Simulation summary

Formula & Space group & Case & Method & Remark & Result & lab value \\
\hline
Ga3Sc2InN6 & P3m1 & - & PBE & - & ΔE$_{f}$ -0.54 eV per atom & - \\
gallium aluminum nitride (GaAlN$_{2}$) & Cm & ordered, space group Cm, 50% unlike pairs & B3LYP & - & theoretical electronic band gap 4.77 eV & - \\
gallium aluminum antimonide (GaAlSb$_{2}$) & P3m1 & - & PBE+D3 & doubtful: the gap is so narrow that the bands may be crossed or inverted & theoretical smallest valence-to-conduction band gap at the same k-point 0.129 eV & - \\
intermetallic Fe$_{2}$Co$_{3}$Pt$_{3}$ & P4mm & - & EAM (force field) & without LO-TO splitting & top zone-centre optical mode 284 cm⁻¹ & - \\
BaSrPI & R3m & - & HSE06@PBE & - & theoretical smallest valence-to-conduction band gap at the same k-point 2.152 eV & - \\
Nb$_{2}$Si$_{2}$CGe$_{3}$ & Amm2 & - & PBEsol & - & average volume per atom 18.4 Å³/atom & - \\
zinc mercury sulfide (ZnHgS$_{2}$) & P$\bar{4}$m2 & uniaxially strained by -0.75% along [100] & HSE06 & - & theoretical smallest valence-to-conduction band gap at the same k-point 1.625 eV & - \\
LiBF$_{4}$ (lithium tetrafluoroborate) & P$\bar{4}$3m & - & HSE06@PBE & - & theoretical smallest valence-to-conduction band gap at the same k-point 11.56 eV & - \\
InGa2Bi3 & P3m1 & +1.6% biaxial strain in the (0001) plane, other dimensions held & SevenNet-l3i5 (machine-learned potential) & - & strain energy E$_{s}$ 4.817 meV/atom; mean in-plane stress σ$_{∥}$ (positive = tensile) 1.320 GPa & - \\
indium gallium nitride (InGaN$_{2}$) & P3m1 & - & HSE06@PBE & - & theoretical electronic band gap 1.35 eV & In0.5Ga0.5N (alloy, wurtzite, P63mc): band gap 1.75 eV (film, 295 K, optical absorption) \\
Sr3CdFe2O6 & C2/m & - & SCAN & - & mean density of states in a window of roughly ±0.4 eV centred on E$_{F}$ 0.161 states/eV per atom; electron spin polarization in an energy window around E$_{F}$ -19.22 %; maximum spin magnetic moment on a single atom 3.453 Bohr magnetons & - \\
A15 V$_{3}$Sn & - & +0.5% (001) biaxial strain & PBE & - & mass density 7.349 g/cm3; average nearest-neighbour interatomic distance 2.538 Å; shortest V–X distance (X in the first shell) 2.458 Å; longest V–neighbour distance in the first coordination sphere 3.056 Å; relative change in the (001) interplanar spacing -0.634 % & - \\
strontium niobium titanium oxide (Sr$_{3}$NbTi$_{2}$O$_{9}$) & P4/mmm & - & RPBE & - & theoretical electronic band gap 0.00 eV & - \\
skutterudite iron triantimonide & - & - & PBEsol & - & mean density of states in a window of roughly ±0.4 eV centred on E$_{F}$ 0.755 states/eV per atom; electron spin polarization in an energy window around E$_{F}$ -66.80 %; maximum spin magnetic moment on a single atom 1.008 Bohr magnetons & - \\
PtOSe & P3m1 & - & PBE & doubtful: it includes the strain energy of another functional's geometry & ΔE$_{f}$ -0.27 eV per atom & - \\
Ge3Si & R3m & - & PW91 & - & theoretical smallest valence-to-conduction band gap at the same k-point 0.180 eV & - \\